Simulation summary

## β-cristobalite silica (space group #122), +4.5% shear strain between [100] and [001]
LDA results
remark: doubtful
directionally averaged hole effective mass (harmonic mean): 1.946 mₑ

## K2SI3Br3 (space group #42)
LDA results
remark: doubtful: the gap is so narrow that the bands may be inverted
directionally averaged hole effective mass (harmonic mean): 0.636 mₑ

## bismuth oxyselenide (space group #139), +2.25% shear strain between [001] and [100]
HISS+SOC results
remark: doubtful
directionally averaged hole effective mass (harmonic mean): 0.454 mₑ
measured: unstrained Bi2O2Se (I4/mmm): hole mass 0.3 m_e (single crystal, transverse, ARPES)

## Na4Li4HfSnO8 (space group #2)
r²SCAN results
remark: doubtful
directionally averaged hole effective mass (harmonic mean): 1.569 mₑ

## Zn3InAlSe6 (space group R3), +1.5% biaxial strain in the (0001) plane
r²SCAN results
directionally averaged hole effective mass (harmonic mean): 0.495 mₑ
median photon energy of the optical transitions: 5.701 eV
E(ε) − E(0): 3.055 meV atom⁻¹
avg. in-plane stress (+ = tension): 1.363 GPa

## C6H6N2O4S (space group #9), +0.75% shear strain between [001] and [010]
GLLB-SC results
remark: doubtful
directionally averaged hole effective mass (harmonic mean): 3.147 mₑ

## LaCdPS (space group #166), on the lattice of LaZnPS
GGA-PBEsol results
directionally averaged hole effective mass (harmonic mean): 0.542 mₑ
G_H: 32.87 GPa
Young's modulus (Voigt–Reuss–Hill average): 87.86 GPa
elastic stiffness coefficient c11: 137.1 GPa
elastic stiffness coefficient c12: 79.60 GPa

## tin disulfide, sheet, +1.2% biaxial strain in its plane
GLLB-SC results
directionally averaged hole effective mass (harmonic mean): 0.530 mₑ

## WSO6 (space group #65)
r²SCAN results
remark: doubtful
directionally averaged hole effective mass (harmonic mean): 2.509 mₑ

## hexagonal Ge2Bi2Te5
GGA-PBEsol results
directionally averaged hole effective mass (harmonic mean): 0.137 mₑ

## ordered Ga0.5Al0.5N (space group #8), +0.75% biaxial strain in the (100) plane
GGA-PBEsol results
directionally averaged hole effective mass (harmonic mean): 0.541 mₑ
E(ε) − E(0): 1.605 meV atom⁻¹
avg. in-plane stress (+ = tension): 3.210 GPa

## MgCd4Zn3S8 (space group #156), +1.6% uniaxial strain along [0001]
LDA results
directionally averaged hole effective mass (harmonic mean): 0.439 mₑ

## TiGeO4 (space group #115), on the lattice of HfGeO4
SCAN results
remark: doubtful
directionally averaged hole effective mass (harmonic mean): 1.254 mₑ

## r-boron nitride (space group #160), at 1.5 GPa
HSE06 results
remark: doubtful
directionally averaged hole effective mass (harmonic mean): 0.867 mₑ

## C3I3N3 (space group #167)
rVV10 results
remark: doubtful
directionally averaged hole effective mass (harmonic mean): 1.385 mₑ

## MgSc2SiSe6 (space group #148)
GGA-PBEsol results
directionally averaged hole effective mass (harmonic mean): 0.189 mₑ